DFT results

DFT-PBE predicts that rock-salt CaSe in Fm-3m, cubic (+2.25% uniaxial strain along [001]) has a volume per atom of 26.9 Å³/atom.
Measurements on unstrained BN (F-43m) find a volume of 5.91 Å³/atom (diffraction). non-SCC DFTB (tight binding) gives BN in F-43m, cubic (-1% uniaxial strain along [110]) a volume per atom of 6.3 Å³/atom.